DFT results

Measurements on YTaO4 (phase not stated) find an optical gap of 5.0 eV (luminescence excitation spectrum). We ran PBE0 on tetragonal YTaO₄ in I4̄m2, No. 119 and found that its calculated E_g is 4.75 eV.
When KLiTa2O6 in R3 is calculated with DFT-r2SCAN (remark: without LO-TO splitting), the highest phonon wavenumber at q = 0 (without LO–TO splitting) is 950 cm-1.
When trigonal Cd₆S₂Se₃Te in P31m, No. 157 is calculated with DFT-PBEsol, the C13 is 38.46 GPa, the C33 is 84.45 GPa and the C44 is 13.19 GPa.
In the lab, unstrained ZnS (F-43m) shows an electron mass of 0.2 m_e (infrared cyclotron resonance in pulsed fields). When hexagonal ZnS in P6₃mc, No. 186 ((0001) in-plane biaxial strain of +4.5%, no out-of-plane cell relaxation) is calculated with DFT-PBEsol, the electron effective mass is 0.15 m0.
We ran DFT-r2SCAN on WC-type NbN in P-6m2 and found that its DOS within ~0.2 eV of E_F is 0.084 states/eV per atom and its total energy with respect to the I41md structure is -34.55 meV per atom.
When TaRuCo2 in P4/mmm is calculated with SevenNet-0 (machine-learned potential), the formation enthalpy is -0.20 eV atom⁻¹.
When CsCrP2Se7 in C2 is calculated with DFT-PBE, the direction-averaged hole mass m_h (harmonic mean) is 3.534 m0 and the maximum spin magnetic moment on a single atom is 2.843 Bohr magnetons.
When orthorhombic VTaO₄ in Cmmm, No. 65 ((100) plane strained biaxially by +0.5%) is calculated with DFT (LDA), the net magnetization is 0.33 Bohr magnetons per atom.
When NdOCl (P4/nmm) is measured, the volume is 18.25 Å³/atom (diffraction). We ran DFT-PBEsol on orthorhombic NdOCl in Cmme, No. 67 and found that its V/N is 17.6 Å3/atom.
We ran DFT-r2SCAN on monoclinic K₂Mn₂CoO₄ in C2/c, No. 15 and found that its net magnetization is 0.00 Bohr magnetons per atom.
We ran DFT-PBE on CsCl-type CuZr and found that its DOS within ~0.2 eV of E_F is 1.358 states/eV per atom, its mean Fermi speed is 3.001 10⁵ m/s and its maximum spin magnetic moment on a single atom is 0.000 Bohr magnetons.
When tetragonal Ca₂TiSnO₆ in P4/mmm, No. 123 is calculated with PBEsol+U, the V/N is 12.4 Å3/atom.